DFT results

Q: What does DFT-HSE06 give for wolframite NiO4W?
A: The calculated band gap is 3.36 eV.
As measured, it has a band gap of 3.0 eV (monoclinic wolframite, powder, 300 K, optical absorption).

Q: What does DFT-HSE06 give for Pb2NiF6 (P-3m1) (on the lattice of Ba2NiF6)?
A: The calculated band gap is 5.22 eV.

Q: What does DFT-r2SCAN give for monoclinic O7SrTi2Zr (C2, monoclinic) (on the lattice of CaZrTi2O7)?
A: The calculated band gap is 4.19 eV.

Q: What does DD-RSH-CAM give for S (C2221)?
A: The calculated band gap is 2.96 eV.
Experiment gives S (Fddd) a band gap of 2.6 eV (300 K).